Relaxed structures from a DFT study of Pd on Ba's site in BaTiO3 (R3m)

They can include metastable forms and reference structures, such as a clean host or a free molecule. Learned potentials proposed many of the starting structures, and made any amorphous part.

A periodic cell (Ba11O36PdTi12, charge +2), relaxed in HSE06 with forces of up to 0.21 eV/Å left:
60
Lattice="-5.6797 6.5584 -4.6628 2.8399 8.198 4.6628 5.6797 6.5584 -4.6628" pbc="T T T"
Ba -0.068 9.838 -6.928
O 2.822 9.817 -6.889
O 1.437 12.3 -6.878
O 1.479 17.304 -6.85
O -1.376 12.316 -6.844
O 0.036 14.766 -6.845
Ti 0.04 13.109 -6.038
Ti 2.638 8.273 -5.868
Ti -2.855 8.079 -5.694
O 4.578 8.725 -4.736
Ba 2.843 11.481 -4.673
O 1.539 8.932 -4.58
O -1.38 9.013 -4.575
O 0.039 11.395 -4.562
O 2.847 16.41 -4.581
O -2.816 6.571 -4.547
O -4.122 9.129 -4.463
O -1.452 13.959 -4.469
O 1.47 13.957 -4.544
O 4.22 13.969 -4.531
O 1.42 18.724 -4.507
Ti 5.821 9.774 -3.598
Ti 2.842 14.664 -3.581
Ti -0.141 9.953 -3.468
Ba -0.028 3.34 -2.37
Ba 2.922 8.164 -2.411
O 2.776 3.357 -2.28
O 1.447 5.831 -2.322
Ba -2.829 8.19 -2.274
O -1.394 10.695 -2.319
O 4.161 10.668 -2.26
Ba -0.067 13.13 -2.297
Ba 5.635 13.077 -2.329
O -1.339 5.791 -2.189
O 0.014 8.182 -2.212
O 1.435 10.67 -2.234
O 2.797 13.116 -2.244
O 1.195 15.633 -2.217
O 4.226 15.593 -2.209
Ti 0.032 6.599 -1.317
Ti 2.802 11.437 -1.309
Ti -2.997 11.468 -0.985
O 6.119 14.721 -0.134
Ba 2.838 4.938 0.006
Ba 5.646 9.803 0.021
Ba -0.043 9.86 -0.015
Ba 2.791 14.726 0.007
O 0.003 4.778 0.111
O 1.455 7.364 0.087
O 2.845 9.826 0.079
O -1.385 12.283 0.106
O 1.34 12.344 0.122
O 4.352 12.404 0.086
Ti 2.815 8.198 0.98
Ti -0.098 13.088 1.065
Ti 5.663 12.978 1.209
O 1.392 9.072 2.306
O 2.674 6.851 2.713
O 3.994 9.062 2.739
Pd 2.312 8.523 3.835

A periodic cell (Ba11O36PdTi12, charge +1, net moment 1 μB), relaxed in HSE06:
60
Lattice="-5.6797 6.5584 -4.6628 2.8399 8.198 4.6628 5.6797 6.5584 -4.6628" pbc="T T T"
Ba 0.019 9.863 -6.97
O -2.852 9.817 -6.885
O 2.817 9.87 -6.942
O -1.45 12.311 -6.888
O -0.016 14.777 -6.888
O 1.483 17.282 -6.858
O 1.384 12.33 -6.812
Ti -0.027 13.13 -6.054
Ti -2.755 8.301 -5.874
Ba 2.851 11.461 -4.652
O 2.788 6.546 -4.614
O -3.039 6.557 -4.588
O -1.455 8.987 -4.554
O 4.241 9.072 -4.604
Ba 0.014 16.378 -4.649
O 2.862 16.425 -4.561
O 1.347 9.036 -4.532
O -0.036 11.39 -4.543
O 1.497 14.005 -4.537
O 4.229 13.979 -4.543
Ti 5.661 9.749 -3.663
Ti 0.041 9.821 -3.573
Ti 2.894 14.703 -3.565
Ti -2.762 4.786 -3.397
Ba 0.174 13.017 -2.474
Ba 2.851 8.184 -2.374
Ba 0.036 3.257 -2.307
O -1.453 5.763 -2.275
Ba -2.879 8.168 -2.339
Ba 5.718 13.084 -2.335
O 1.348 5.779 -2.219
O -0.025 8.154 -2.201
O -1.462 10.715 -2.181
O 1.457 10.666 -2.228
O 4.218 10.686 -2.212
O 2.86 13.104 -2.24
O 1.337 15.614 -2.197
O 4.283 15.617 -2.217
O -2.808 13.227 -2.092
Ti 0.029 6.535 -1.256
Ti -2.837 11.321 -1.154
Ti 2.922 11.457 -1.244
Ti 5.752 16.246 -1.22
Pd -1.854 14.203 -0.728
Ba 2.838 4.932 0.025
Ba 0.021 9.817 -0.008
Ba 2.845 14.738 -0.003
O 1.401 2.569 0.108
O -0.037 4.906 0.094
O 1.461 7.387 0.117
O 4.22 7.424 0.136
O 2.849 9.831 0.096
O 4.259 12.317 0.096
O 7.002 12.274 0.112
O 1.315 12.35 0.112
O -1.523 12.418 0.181
Ti 2.85 8.23 1.033
Ti 5.758 13.134 1.027
O 1.325 9.069 2.36
O 4.16 9.072 2.53

A periodic cell (Ba11O36PdTi12), relaxed in HSE06 with forces of up to 0.12 eV/Å left:
60
Lattice="-5.6797 6.5584 -4.6628 2.8399 8.198 4.6628 5.6797 6.5584 -4.6628" pbc="T T T"
Ba 0.004 9.863 -6.984
O -2.855 9.786 -6.857
O 2.816 9.865 -6.913
O -1.453 12.309 -6.883
O -0.026 14.772 -6.879
O 1.467 17.259 -6.856
O 1.38 12.323 -6.805
Ti -0.028 13.125 -6.05
Ba 2.85 11.47 -4.656
O 2.784 6.543 -4.606
O 4.244 9.078 -4.594
O -0.031 11.397 -4.555
Ba 0.008 16.383 -4.64
O -2.936 6.585 -4.475
O -1.427 9.008 -4.542
O 1.353 9.034 -4.533
O 1.493 14.008 -4.548
O 4.235 13.99 -4.544
O 2.851 16.411 -4.547
Ti 0.016 9.802 -3.597
Ti 5.662 9.75 -3.649
Ti 2.893 14.759 -3.593
Ba 0.211 12.999 -2.502
Ba 2.845 8.188 -2.368
Ba 0.023 3.257 -2.314
Ba -2.877 8.181 -2.333
Ba 5.705 13.105 -2.337
O -1.426 5.757 -2.233
O 1.356 5.778 -2.215
O -0.022 8.164 -2.212
O -1.474 10.726 -2.187
O 1.469 10.662 -2.209
O 4.229 10.676 -2.204
O 2.867 13.086 -2.22
O 1.34 15.595 -2.183
O 4.273 15.621 -2.22
Ti 0.018 6.539 -1.258
Ti 5.74 16.312 -1.254
Ti -2.862 11.412 -1.214
Ti 2.917 11.453 -1.248
Ti 0.042 16.445 -1.207
Pd -1.745 14.131 -0.791
Ba 2.835 4.922 0.011
Ba 0.015 9.842 -0.016
Ba 2.84 14.736 -0.011
O 1.4 2.564 0.119
O -0.026 4.904 0.107
O 1.453 7.394 0.103
O 4.214 7.411 0.143
O 2.85 9.82 0.114
O 4.264 12.313 0.115
O 6.999 12.267 0.12
O 1.322 12.354 0.128
O -1.49 12.373 0.187
Ti 5.747 13.158 1.018
Ti 2.834 8.197 1.054
Ti 0.047 13.054 1.204
O 1.317 9.085 2.357
O 2.764 6.614 2.511
O 4.189 9.064 2.518

A periodic cell (Ba11O36PdTi12, charge -1, net moment 1 μB), relaxed in HSE06:
60
Lattice="-5.6797 6.5584 -4.6628 2.8399 8.198 4.6628 5.6797 6.5584 -4.6628" pbc="T T T"
O -2.818 9.797 -6.864
O 2.84 9.773 -6.857
O -1.393 12.304 -6.871
O 1.418 12.301 -6.877
O 0.02 14.752 -6.868
O 1.488 17.239 -6.876
Ti 0.009 13.112 -6.028
Ba -2.838 11.467 -4.674
Ba 2.86 11.479 -4.663
O -2.814 6.53 -4.572
O -4.253 9.064 -4.573
O 0.017 11.431 -4.556
O 1.466 13.956 -4.551
O 2.784 6.503 -4.537
O -1.352 9.038 -4.526
O 1.416 9.031 -4.546
O 4.297 9.038 -4.545
O 4.234 13.957 -4.531
O 2.851 16.355 -4.545
Ti 0.002 9.849 -3.598
Ti 5.702 9.763 -3.631
Ti 2.829 14.753 -3.604
Ba -2.836 8.196 -2.357
Ba 2.859 8.182 -2.355
Ba 2.826 18.045 -2.36
Ba -0.011 13.122 -2.346
Ba 5.689 13.11 -2.334
O -1.343 15.613 -2.289
O -1.382 5.771 -2.201
O 1.386 5.756 -2.195
O 0.016 8.162 -2.2
O -1.436 10.685 -2.217
O 1.456 10.682 -2.213
O 4.216 10.678 -2.198
O -2.82 13.091 -2.222
O 2.842 13.083 -2.206
O 1.406 15.595 -2.216
O 4.31 15.601 -2.205
Ti 0.002 6.548 -1.267
Ti -2.836 11.507 -1.26
Ti 2.845 11.473 -1.26
Ti -0.037 16.373 -1.282
Ti 5.655 16.407 -1.239
Ba 0 9.839 -0.006
Ba 5.682 9.841 -0.013
Ba 2.834 14.743 -0.003
O 0.002 4.866 0.132
O 1.458 7.394 0.132
O 4.219 7.399 0.095
O 2.821 9.799 0.114
O -1.377 12.284 0.111
O 1.37 12.325 0.13
O 4.292 12.304 0.135
O 7.046 12.269 0.093
Ti 5.723 13.123 1.039
Ti -0.063 13.162 1.019
Ti 2.85 8.187 1.05
Ba 2.831 11.474 2.321
O 1.421 9.018 2.483
Pd 2.593 8.285 4.171

A periodic cell (Ba11O36PdTi12, charge -2), relaxed in HSE06 with forces of up to 0.11 eV/Å left:
60
Lattice="-5.6797 6.5584 -4.6628 2.8399 8.198 4.6628 5.6797 6.5584 -4.6628" pbc="T T T"
Pd 0.178 13.235 -8.937
O -2.822 9.78 -6.862
O 2.835 9.785 -6.862
O 1.482 17.246 -6.865
O -1.427 12.288 -6.848
O 1.46 12.279 -6.83
O 0.009 14.807 -6.84
Ti 0.007 13.117 -6.052
Ba 0.004 6.558 -4.66
Ba 2.855 11.472 -4.654
O -2.766 6.532 -4.563
O 2.793 6.522 -4.554
O -4.244 9.097 -4.57
O 4.266 9.086 -4.562
O 0.002 11.447 -4.556
O 1.375 18.825 -4.573
O -1.37 9.044 -4.52
O 1.38 9.052 -4.512
O 1.467 13.961 -4.548
O 4.233 13.954 -4.524
O 2.853 16.345 -4.521
Ti 5.69 9.748 -3.625
Ti -0.002 9.85 -3.595
Ti 2.834 14.759 -3.588
Ba 2.844 8.195 -2.353
Ba -2.833 8.215 -2.343
O -2.829 13.068 -2.286
Ba -0.016 13.13 -2.35
Ba 5.7 13.115 -2.337
O -1.361 15.602 -2.284
Ba 2.845 18.022 -2.342
O -1.373 5.771 -2.192
O 1.387 5.769 -2.198
O 0.001 8.169 -2.189
O -1.445 10.691 -2.205
O 1.452 10.693 -2.197
O 4.212 10.689 -2.196
O 2.837 13.085 -2.196
O 1.393 15.588 -2.208
O 4.297 15.593 -2.191
Ti 0.004 6.541 -1.251
Ti -2.84 11.555 -1.275
Ti -0.06 16.36 -1.271
Ti 5.746 16.363 -1.276
Ti 2.84 11.483 -1.244
Ba 2.837 4.91 -0.005
Ba 0 9.845 0.001
Ba 5.687 9.851 0.002
O 0.005 4.885 0.128
O 1.462 7.405 0.12
O 4.216 7.416 0.09
O 2.838 9.81 0.116
O -1.363 12.266 0.098
O 1.386 12.322 0.137
O 4.305 12.321 0.134
Ti -0.075 13.157 1.034
Ti 5.755 13.152 1.026
Ti 2.851 8.191 1.074
Ba 2.841 11.472 2.324
O 1.367 9.052 2.383

A periodic cell (Ba11O36PdTi12, charge +2), relaxed in DD-RSH-CAM with forces of up to 0.14 eV/Å left:
60
Lattice="-5.6797 6.5584 -4.6628 2.8399 8.198 4.6628 5.6797 6.5584 -4.6628" pbc="T T T"
Ba -0.099 9.82 -6.907
O 2.806 9.844 -6.921
O -1.375 12.33 -6.862
O 1.433 12.294 -6.883
O 0.043 14.757 -6.84
O 1.497 17.302 -6.838
Ti 0.044 13.094 -6.042
Ti -2.881 8.024 -5.64
O 4.606 8.753 -4.729
Ba 2.853 11.469 -4.676
O 1.547 8.935 -4.599
O -1.368 9.004 -4.564
O 0.035 11.394 -4.569
Ba -2.833 11.486 -4.646
Ba -0.038 16.35 -4.623
O 2.835 16.423 -4.579
O -2.82 6.564 -4.533
O -1.475 13.969 -4.463
O 1.478 13.955 -4.538
O 4.214 13.972 -4.525
O 1.419 18.74 -4.515
O -4.099 9.116 -4.448
Ti 5.831 9.758 -3.605
Ti -0.144 9.94 -3.477
Ti 2.835 14.62 -3.546
Ba -0.02 3.352 -2.373
Ba 2.931 8.169 -2.423
O 2.777 3.395 -2.297
O 1.463 5.835 -2.33
Ba -2.823 8.18 -2.257
O -1.367 10.675 -2.32
Ba -0.074 13.119 -2.301
O 2.799 13.122 -2.257
Ba 5.644 13.055 -2.322
O -1.312 5.795 -2.173
O 0.027 8.176 -2.217
O 1.447 10.676 -2.243
O 4.16 10.674 -2.25
O 1.182 15.625 -2.19
O 4.225 15.602 -2.219
Ti 0.049 6.603 -1.317
Ti 2.806 11.411 -1.297
Ti 5.457 16.461 -1.221
Ti -3.009 11.434 -0.943
O 6.119 14.787 -0.201
Ba -0.042 9.849 -0.028
Ba 2.78 14.708 0.011
O 0.03 4.765 0.125
O 1.448 7.373 0.083
O 2.842 9.835 0.065
O -1.401 12.274 0.088
O 1.323 12.342 0.117
O 4.347 12.412 0.082
Ti 2.795 8.194 0.977
Ti -0.117 13.026 1.083
Ti 5.662 12.975 1.225
O 1.398 9.142 2.288
O 2.648 6.926 2.68
O 4.003 9.085 2.759
Pd 2.305 8.564 3.795

A periodic cell (Ba11O36PdTi12, charge +1, net moment 1 μB), relaxed in DD-RSH-CAM with forces of up to 0.17 eV/Å left:
60
Lattice="-5.6797 6.5584 -4.6628 2.8399 8.198 4.6628 5.6797 6.5584 -4.6628" pbc="T T T"
Ba 0.017 9.864 -6.969
O -2.853 9.81 -6.88
O 2.815 9.869 -6.941
O -0.021 14.774 -6.893
O 1.373 12.335 -6.81
O 1.495 17.286 -6.849
Ti -0.037 13.135 -6.066
Ti -2.756 8.3 -5.873
Ba 2.843 11.462 -4.655
Ba 0.017 16.38 -4.652
O -3.039 6.546 -4.592
O 2.787 6.542 -4.618
O -1.458 8.99 -4.552
O 4.239 9.072 -4.607
O 2.869 16.424 -4.557
O 1.336 9.035 -4.524
O -0.041 11.379 -4.537
O 1.511 14.016 -4.53
O 4.23 13.98 -4.54
Ti 5.653 9.747 -3.673
Ti 0.031 9.816 -3.574
Ti 2.903 14.71 -3.569
Ti -2.762 4.785 -3.397
Ba 0.181 13.015 -2.487
Ba 2.841 8.186 -2.378
Ba 0.036 3.258 -2.312
O -1.456 5.764 -2.27
Ba -2.884 8.171 -2.341
Ba 5.721 13.082 -2.34
O 1.337 5.782 -2.216
O 4.229 5.758 -2.228
O -0.03 8.147 -2.199
O -1.462 10.712 -2.172
O 1.466 10.671 -2.222
O 4.215 10.686 -2.211
O 2.863 13.098 -2.237
O 1.334 15.621 -2.19
O 4.29 15.617 -2.216
O -2.789 13.221 -2.089
Ti 0.02 6.535 -1.261
Ti -2.831 11.323 -1.152
Ti 2.927 11.456 -1.249
Ti 5.755 16.246 -1.225
Pd -1.846 14.2 -0.733
Ba 2.833 4.933 0.021
Ba 0.026 9.817 -0.012
Ba 2.844 14.738 -0.009
O 1.393 2.568 0.109
O -0.04 4.897 0.095
O 1.468 7.391 0.121
O 4.216 7.429 0.134
O 2.853 9.826 0.1
O 4.268 12.321 0.095
O 7.002 12.277 0.115
O 1.311 12.351 0.122
O -1.517 12.427 0.182
Ti 2.852 8.231 1.032
Ti 5.759 13.136 1.021
O 1.325 9.069 2.361
O 4.167 9.064 2.539

A periodic cell (Ba11O36PdTi12), relaxed in DD-RSH-CAM with forces of up to 0.11 eV/Å left:
60
Lattice="-5.6797 6.5584 -4.6628 2.8399 8.198 4.6628 5.6797 6.5584 -4.6628" pbc="T T T"
Ba 0.004 9.864 -6.989
O -2.855 9.781 -6.852
O 2.816 9.863 -6.912
O -1.453 12.312 -6.888
O -0.028 14.768 -6.883
O 1.37 12.326 -6.799
O 1.474 17.261 -6.85
Ti -0.037 13.128 -6.061
Ba 2.849 11.471 -4.658
O 2.783 6.541 -4.61
O 4.245 9.08 -4.595
Ba 0.009 16.383 -4.639
O -2.939 6.575 -4.475
O -1.429 9.007 -4.54
O 1.343 9.035 -4.527
O -0.035 11.387 -4.548
O 1.503 14.015 -4.54
O 4.233 13.992 -4.54
O 2.854 16.41 -4.546
Ti 5.658 9.751 -3.656
Ti 0.007 9.797 -3.6
Ti 2.9 14.766 -3.596
Ba 0.214 12.999 -2.507
Ba 2.842 8.189 -2.371
Ba -2.879 8.179 -2.337
Ba 5.71 13.102 -2.342
O -1.426 5.758 -2.229
O 1.347 5.784 -2.212
O -0.024 8.159 -2.211
O -1.479 10.725 -2.181
O 1.474 10.666 -2.205
O 4.224 10.676 -2.201
O 2.868 13.078 -2.216
O 1.338 15.6 -2.176
O 4.279 15.621 -2.22
Ti 0.012 6.542 -1.262
Ti 2.92 11.452 -1.251
Ti 5.742 16.316 -1.261
Ti -2.861 11.413 -1.214
Ti 0.041 16.447 -1.209
Pd -1.736 14.125 -0.794
Ba 2.833 4.923 0.009
Ba 0.018 9.844 -0.02
Ba 2.839 14.734 -0.015
O 1.394 2.566 0.121
O -0.026 4.896 0.107
O 1.457 7.396 0.105
O 4.207 7.414 0.144
O 2.853 9.815 0.116
O 4.271 12.316 0.112
O 6.996 12.271 0.121
O 1.319 12.357 0.14
O -1.479 12.379 0.187
Ti 5.747 13.162 1.008
Ti 2.833 8.199 1.052
Ti 0.048 13.057 1.207
Ba 2.868 11.453 2.345
O 1.315 9.086 2.356
O 2.775 6.607 2.513
O 4.199 9.057 2.522

A periodic cell (Ba11O36PdTi12, charge -1, net moment 1 μB), relaxed in DD-RSH-CAM with forces of up to 0.12 eV/Å left:
60
Lattice="-5.6797 6.5584 -4.6628 2.8399 8.198 4.6628 5.6797 6.5584 -4.6628" pbc="T T T"
O -2.822 9.786 -6.863
O 2.841 9.763 -6.85
O -1.39 12.301 -6.869
O 1.417 12.306 -6.88
O 0.017 14.744 -6.875
O 1.494 17.238 -6.87
Ti 0.01 13.113 -6.029
Ba 2.855 11.482 -4.667
O -2.809 6.529 -4.571
O -4.258 9.068 -4.579
O 0.016 11.424 -4.552
O 1.476 13.964 -4.551
O 2.782 6.502 -4.531
O -1.351 9.043 -4.516
O 1.416 9.027 -4.538
O 4.289 9.061 -4.541
O 4.227 13.963 -4.525
O 2.853 16.35 -4.53
Ti 0.011 9.846 -3.603
Ti 5.702 9.767 -3.639
Ti 2.83 14.756 -3.602
Ba -2.836 8.21 -2.355
Ba 2.854 8.185 -2.351
Ba -0.002 13.119 -2.361
Ba 5.692 13.099 -2.338
O -1.341 15.611 -2.291
Ba 2.834 18.034 -2.348
O -1.38 5.782 -2.196
O 1.381 5.765 -2.187
O 0.012 8.158 -2.195
O -1.435 10.691 -2.214
O 1.461 10.681 -2.209
O 4.205 10.679 -2.189
O -2.819 13.066 -2.248
O 2.843 13.074 -2.207
O 1.396 15.59 -2.211
O 4.321 15.589 -2.199
Ti 0.001 6.556 -1.267
Ti -2.832 11.508 -1.271
Ti 2.842 11.475 -1.266
Ti -0.039 16.368 -1.287
Ti 5.663 16.402 -1.242
Ba 2.839 4.908 -0.016
Ba 5.685 9.84 -0.02
Ba -0.001 9.85 -0.009
Ba 2.835 14.742 -0.006
O 0.003 4.86 0.131
O 1.455 7.404 0.137
O 4.209 7.408 0.098
O 2.82 9.799 0.124
O -1.376 12.286 0.104
O 1.361 12.332 0.125
O 4.296 12.308 0.131
O 7.044 12.266 0.093
Ti 5.722 13.121 1.031
Ti -0.066 13.161 1.012
Ti 2.847 8.19 1.05
Ba 2.825 11.485 2.31
O 1.412 9.019 2.49
Pd 2.615 8.27 4.182

A periodic cell (Ba11O36PdTi12, charge -2), relaxed in DD-RSH-CAM with forces of up to 0.20 eV/Å left:
60
Lattice="-5.6797 6.5584 -4.6628 2.8399 8.198 4.6628 5.6797 6.5584 -4.6628" pbc="T T T"
Pd 0.148 13.215 -8.986
O -2.819 9.771 -6.858
O 2.833 9.776 -6.856
O 1.492 17.249 -6.858
O -1.423 12.289 -6.845
O 1.45 12.283 -6.832
O 0.009 14.797 -6.843
Ti 0.006 13.117 -6.064
Ba 0.005 6.563 -4.657
Ba 2.853 11.473 -4.659
Ba 0.009 16.407 -4.665
O -2.764 6.526 -4.564
O 2.79 6.517 -4.553
O 4.268 9.097 -4.562
O 0.002 11.443 -4.551
O 1.37 18.824 -4.574
O -1.364 9.05 -4.511
O 1.373 9.058 -4.501
O 1.473 13.964 -4.543
O 4.231 13.953 -4.515
O 2.855 16.334 -4.511
Ti 5.691 9.748 -3.637
Ti -0.003 9.854 -3.593
Ti 2.836 14.756 -3.587
Ba 2.845 8.195 -2.355
Ba -0.017 13.134 -2.357
Ba -2.834 8.213 -2.348
O -2.828 13.06 -2.293
Ba 5.701 13.114 -2.339
O -1.35 15.608 -2.294
Ba 2.845 18.021 -2.344
O -1.367 5.775 -2.182
O 1.38 5.773 -2.19
O 0 8.167 -2.181
O -1.449 10.695 -2.2
O 1.454 10.699 -2.19
O 4.205 10.691 -2.189
O 2.835 13.08 -2.187
O 1.392 15.589 -2.202
O 4.302 15.595 -2.184
Ti 0.005 6.548 -1.25
Ti -2.837 11.561 -1.278
Ti -0.06 16.357 -1.279
Ti 5.75 16.36 -1.278
Ti 2.84 11.482 -1.245
Ba 2.84 4.911 -0.009
Ba -0.001 9.842 0
O 1.432 2.543 0.091
O 0.007 4.877 0.135
O 1.467 7.407 0.124
O 4.209 7.421 0.091
O 2.836 9.806 0.117
O -1.352 12.262 0.099
O 1.38 12.326 0.145
O 4.312 12.326 0.14
Ti -0.075 13.16 1.025
Ti 5.759 13.153 1.02
Ti 2.851 8.194 1.072
Ba 2.843 11.473 2.32
O 1.361 9.057 2.377

A periodic cell (Ba11O36PdTi12), relaxed in HSE06:
60
Lattice="-5.6797 6.5584 -4.6628 2.8399 8.198 4.6628 5.6797 6.5584 -4.6628" pbc="T T T"
Ba -0.001 9.864 -6.988
O 2.853 9.773 -6.866
O -2.816 9.881 -6.908
O 1.452 12.308 -6.882
O 0.029 14.777 -6.882
O -1.379 12.322 -6.797
O 1.494 17.284 -6.845
Ti 0.023 13.127 -6.033
Ba 2.845 11.476 -4.676
O -2.781 6.55 -4.614
O 1.426 9.019 -4.553
O -4.235 9.07 -4.593
O 4.279 9.097 -4.551
Ba -2.84 11.476 -4.637
O 1.449 13.993 -4.558
O 4.195 13.975 -4.569
O 2.843 16.399 -4.558
O 2.935 6.587 -4.479
O -1.349 9.051 -4.526
O 0.041 11.427 -4.532
O 1.488 18.924 -4.479
Ti 5.69 9.718 -3.657
Ti 0.006 9.841 -3.605
Ti 2.781 14.756 -3.601
Ti 2.79 4.855 -3.452
Ba 5.467 12.972 -2.49
Ba -2.839 8.181 -2.372
Ba -0.028 3.262 -2.317
Ba 2.879 8.194 -2.334
Ba -0.026 13.125 -2.34
O -1.316 15.653 -2.297
O -1.355 5.779 -2.22
O 1.43 5.766 -2.234
O 0.024 8.152 -2.202
O -1.45 10.687 -2.213
O 1.424 10.667 -2.202
O 4.174 10.684 -2.179
O 2.798 13.091 -2.231
O 1.411 15.626 -2.234
O 4.341 15.583 -2.194
O -2.754 13.165 -2.14
Ti -0.008 6.551 -1.28
Ti 2.756 11.453 -1.252
Ti -2.813 11.413 -1.214
Ti -0.061 16.318 -1.246
Ti 5.64 16.432 -1.214
Pd 7.417 14.122 -0.793
Ba -0.002 9.818 0.023
Ba 5.658 9.855 -0.013
Ba 2.84 14.745 -0.022
O 0.017 4.865 0.091
O 4.224 7.429 0.118
O 2.814 9.826 0.125
O -1.321 12.259 0.118
O 1.409 12.328 0.117
O 4.352 12.361 0.136
O 1.46 7.397 0.157
Ti -0.069 13.158 1.013
Ti 2.85 8.198 1.059
O 1.493 9.062 2.523

A periodic cell (Ba11O36PdTi12), relaxed in DD-RSH-CAM:
60
Lattice="-5.6797 6.5584 -4.6628 2.8399 8.198 4.6628 5.6797 6.5584 -4.6628" pbc="T T T"
Ba 0 9.864 -6.991
O 2.853 9.765 -6.86
O -2.814 9.876 -6.905
O 1.455 12.313 -6.887
O 0.031 14.775 -6.888
O -1.367 12.325 -6.791
O 1.504 17.283 -6.84
Ti 0.034 13.132 -6.042
Ba 2.849 11.476 -4.684
O -2.778 6.547 -4.618
O -4.231 9.068 -4.598
O 4.286 9.095 -4.551
Ba -2.833 11.477 -4.637
O 1.451 13.997 -4.562
O 4.186 13.979 -4.559
O 2.843 16.397 -4.556
O 2.939 6.574 -4.477
O 1.432 9.019 -4.549
O -1.336 9.054 -4.519
O 0.049 11.418 -4.53
O 1.478 18.929 -4.478
Ti 5.699 9.709 -3.668
Ti 0.017 9.842 -3.606
Ti 2.776 14.763 -3.606
Ti 2.789 4.857 -3.449
Ba 5.46 12.967 -2.491
Ba -2.831 8.183 -2.376
Ba -0.033 13.13 -2.351
Ba 2.886 8.191 -2.335
O -1.315 15.658 -2.298
O -1.342 5.784 -2.215
O 1.432 5.764 -2.227
O 0.031 8.146 -2.198
O -1.452 10.691 -2.209
O 1.42 10.666 -2.201
O 4.158 10.688 -2.168
O 2.791 13.082 -2.227
O 1.405 15.626 -2.236
O 4.342 15.587 -2.185
O -2.766 13.157 -2.137
Ti 0.003 6.554 -1.284
Ti 2.745 11.452 -1.255
Ti -0.062 16.322 -1.256
Ti -2.811 11.414 -1.214
Ti 5.639 16.434 -1.213
Pd 7.408 14.115 -0.797
Ba -0.006 9.816 0.028
Ba 5.655 9.854 -0.019
Ba 2.84 14.746 -0.026
O 0.02 4.852 0.098
O 4.214 7.436 0.124
O 2.802 9.822 0.129
O -1.319 12.263 0.117
O 1.399 12.33 0.115
O 1.46 7.397 0.16
O 4.355 12.364 0.151
Ti -0.07 13.163 1.002
Ti 2.845 8.201 1.059
Ba 2.804 11.459 2.341
O 1.482 9.053 2.528

A periodic cell (Ba11O36PdTi12, charge +1, atomic moments summing to 0.9 μB), relaxed in r2SCAN:
60
Lattice="-5.6797 6.5584 -4.6628 2.8399 8.198 4.6628 5.6797 6.5584 -4.6628" pbc="T T T"
Ba -0.004 9.862 -6.974
O -2.875 9.776 -6.89
O 2.868 9.769 -6.913
O -1.438 12.271 -6.902
O 1.431 12.27 -6.915
O 1.414 17.185 -6.93
O -0.005 14.719 -6.833
Ti 0.005 13.139 -5.954
Ti -2.708 8.279 -5.793
O -2.788 6.49 -4.57
O 2.788 6.491 -4.564
Ba -0.001 6.584 -4.641
O 4.362 8.852 -4.609
O -1.436 8.995 -4.613
O 1.475 8.988 -4.619
O 0.008 11.415 -4.579
Ba -2.833 11.478 -4.638
Ba 2.851 11.479 -4.633
O -1.45 13.931 -4.557
O 1.437 13.914 -4.589
O 4.238 13.939 -4.577
O 2.833 16.347 -4.566
Ba -0.011 16.403 -4.606
O 1.404 18.813 -4.601
O -4.281 8.864 -4.52
Ti 2.951 5.01 -3.553
Ti 2.826 14.748 -3.605
Ti -2.956 5.027 -3.539
Ti 0.011 9.972 -3.405
Ti 5.715 9.965 -3.373
Ba -0.002 3.455 -2.42
O -1.408 5.753 -2.252
Ba -2.842 8.216 -2.307
O 0.007 8.161 -2.252
Ba 2.859 8.203 -2.332
O -1.389 10.634 -2.274
O 1.415 10.631 -2.289
O 4.27 10.602 -2.315
O -2.844 13.006 -2.284
O 2.844 13.067 -2.254
Ba 5.681 13.149 -2.29
Ba -0.016 13.159 -2.303
O 1.356 15.57 -2.251
O 4.268 15.571 -2.254
O 1.399 5.758 -2.248
O -1.527 15.518 -2.125
Ti 0.001 6.589 -1.251
Ti 5.544 16.436 -1.199
Ti -2.832 11.634 -1.112
Ti 2.823 11.593 -1.121
Pd -0.003 1.07 -0.713
Ba -0.006 9.848 0.033
O 1.434 12.273 0.016
O 4.258 12.266 0.024
O 0.013 4.835 0.091
O 1.415 7.377 0.081
O 2.831 9.781 0.109
O -1.404 12.263 0.056
Ti 2.806 8.171 1.056
O 1.436 8.89 2.5

A periodic cell (Ba11O36PdTi12, charge -1, atomic moments summing to 1 μB), relaxed in r2SCAN with forces of up to 0.13 eV/Å left:
60
Lattice="-5.6797 6.5584 -4.6628 2.8399 8.198 4.6628 5.6797 6.5584 -4.6628" pbc="T T T"
Ba 0.011 9.848 -6.997
O -2.839 9.783 -6.894
O 2.832 9.8 -6.892
O -1.419 12.292 -6.89
O 1.415 12.292 -6.884
O -0.003 14.749 -6.889
O 1.446 17.219 -6.882
Ti -0.003 13.115 -5.98
Ba 0.003 16.395 -4.653
O -2.831 6.531 -4.56
Ba -0.001 6.55 -4.65
O 2.813 6.537 -4.566
O -1.421 9.015 -4.575
O 1.38 9.03 -4.56
O 4.26 9.066 -4.575
O -0.015 11.435 -4.564
Ba 2.835 11.472 -4.649
O 1.445 13.948 -4.568
O 4.235 13.949 -4.559
O 1.392 18.845 -4.586
O 2.839 16.367 -4.544
Ti -0.001 9.845 -3.555
Ti 5.678 9.782 -3.586
Ti 2.842 14.751 -3.57
Ba -0.003 3.281 -2.329
Ba -2.852 8.197 -2.323
Ba 2.846 8.19 -2.343
O -2.841 13.066 -2.279
Ba -0.017 13.117 -2.331
Ba 5.691 13.113 -2.316
O -1.399 5.751 -2.225
O 1.392 5.757 -2.228
O -0.004 8.172 -2.233
O -1.449 10.659 -2.244
O 1.428 10.662 -2.24
O 4.22 10.666 -2.221
O 2.833 13.086 -2.229
O -1.436 15.562 -2.197
O 1.373 15.579 -2.229
O 4.283 15.586 -2.221
Ti -0.006 6.537 -1.241
Ti -2.849 11.519 -1.232
Ti 2.84 11.478 -1.225
Ti 0.021 16.41 -1.2
Ti 5.711 16.379 -1.225
Ba 2.834 4.917 0.005
Ba -0.004 9.84 0.005
O 1.407 2.502 0.087
O -0.002 4.895 0.108
O 1.44 7.395 0.096
O 4.228 7.405 0.082
O 2.84 9.814 0.11
O -1.39 12.271 0.073
O 1.387 12.316 0.093
O 4.29 12.31 0.093
Ti 2.834 8.185 1.088
Ti -0.064 13.132 1.069
Ti 5.741 13.15 1.058
O 1.39 9.025 2.416
Pd 3.057 8.366 4.176
